Calculated properties

C4Ti2VZr in Pmmm by vdW-DF-cx -> formation energy -0.8 eV per atom
CoFe2Ni in P4/mmm, -1% biaxial strain in the (001) plane by LDA -> net magnetic moment 1.9 μB per atom
simple cubic Se in Pm-3m by revPBE+D3(BJ) -> density of states within about 0.2 eV of the Fermi level 0.466 states/eV per atom, mean Fermi velocity 16.54 10⁵ m/s
AlB5In2N8 in P3m1, -1% biaxial strain in the (0001) plane by PBE -> computed band gap 0.0 eV
Bi2ClO4Y in P4/mmm, +0.75% uniaxial strain along [001] by PET-MAD-S 1.6 (machine-learned potential) -> energy relative to the unstrained cell 0.229 meV/atom, uniaxial stress, positive in tension 0.578 GPa
As3GaIn2 in I-4m2 by PET-OMat-S+D3(BJ) (machine-learned potential) -> bulk modulus 57 GPa
ordered Rb0.5Na0.5F in R-3m by PBEsol -> density 3.603 g/cm³, mean distance to the nearest neighbour 2.498 Å, lattice constant a 3.593 Å, lattice constant c 18.11 Å, mean distance from the Rb site to its 6 nearest neighbours 2.726 Å
Ta2TiW3 in P2/m, +2.4% biaxial strain in the (100) plane, other dimensions held by PET-MAD-S 1.6 (machine-learned potential) -> energy relative to the unstrained cell 24.72 meV/atom, mean in-plane stress, positive in tension 9.529 GPa
ordered Ga1.5Al0.5NAs in Cm by PBE -> formation energy -0.2 eV per atom
ordered IrNiGe0.75Si1.25 in Pm by PBEsol -> computed band gap 0.0 eV
CuAu-ordered GaAs0.5Sb0.5, +1.2% biaxial strain in the (001) plane by r2SCAN+SOC (remark: doubtful: the gap is so narrow that the bands may be crossed or inverted) -> computed smallest direct gap 0.046 eV [lab value: unstrained GaAs0.5Sb0.5 (alloy, F-43m): band gap = 0.81 eV]
ordered Sn0.25Si0.25Ge0.5 in R3m by PBE -> volume 26 Å³ per atom
BiSbTe in P3m1, +4.5% uniaxial strain along [1-100] by PBEsol -> mean transverse strain -1.659 %
GeIn in I-4m2 by PBE -> density of states within about 0.2 eV of the Fermi level 0.492 states/eV per atom, mean Fermi velocity 10.29 10⁵ m/s
ordered Hf2Al0.5Ga0.5 in P4/nbm by PBE -> formation energy -0.3 eV per atom
CrI2 in P21, +1.5% biaxial strain in the (010) plane by r2SCAN+D3(BJ) -> volume 34 Å³ per atom [lab value: unstrained CrI2 (Cmc21): volume = 33.43 Å³/atom (diffraction)]
GaLi3SrTe4 in P-43m by r2SCAN -> computed band gap 1.2 eV
NbO8V2W in Cmm2, -1.2% biaxial strain in the (100) plane by SevenNet-0 (machine-learned potential) (remark: doubtful: it relaxed to a cell whose proportions differ from the given one's by over 8%) -> volume 11 Å³ per atom
BCsSe3 in P21/c, -1% uniaxial strain along [010] by PBEsol -> volume 28 Å³ per atom [lab value: unstrained BCsSe3 (P21/c): volume = 28.56 Å³/atom (diffraction)]
rock-salt ClRb, at 1 GPa by PBE -> volume 35 Å³ per atom [lab value: ClRb (Fm-3m) at ambient pressure: volume = 35.63 Å³/atom (diffraction)]
Ga in Cmce, -2% uniaxial strain along [010] by PBEsol -> lowest optical phonon at the zone centre (negative if imaginary) 66.59 cm⁻¹
NaAu3S2 in C2/m, at 1.5 GPa by PBE -> volume 23 Å³ per atom
AlB2-type B2Sc in P6/mmm by LDA -> density of states within about 0.2 eV of the Fermi level 0.310 states/eV per atom, mean Fermi velocity 5.975 10⁵ m/s
Te3V2 in R-3, +1% biaxial strain in the (0001) plane by PET-OMat-S (machine-learned potential) -> volume 25 Å³ per atom
ordered Mg0.2Zn0.8S in R3m by PBE -> mean electron effective mass 0.19 electron masses
BaO4W in Cmcm by r2SCAN -> volume 14 Å³ per atom
Al2AsGa2N3 in Pm by PBEsol -> volume 13 Å³ per atom
BAlAsSb in R3m by PBEsol -> hole mass (harmonic mean over directions) 0.216 m_e
Mg3ZnO4 in Pm-3m, +1% biaxial strain in the (001) plane by PBE -> energy relative to the unstrained cell 1.485 meV/atom, mean in-plane stress, positive in tension 2.619 GPa
AsBiGaIn in Pmm2, -1.2% biaxial strain in the (100) plane by PBE -> lattice constant a 4.451 Å, lattice constant b 4.420 Å, lattice constant c 6.306 Å, density 6.270 g/cm³, mean distance to the nearest neighbour 2.649 Å, shortest distance from As to its first shell of neighbours 2.585 Å
AlGa4InN6 in Cm, +2% uniaxial strain along [100], other dimensions held by LDA -> energy relative to the unstrained cell 4.630 meV/atom, uniaxial stress, positive in tension 6.572 GPa
ordered Cd0.5Hg0.5Se in P-4m2, -1% biaxial strain in the (001) plane by HSE06 -> computed band gap 0.6 eV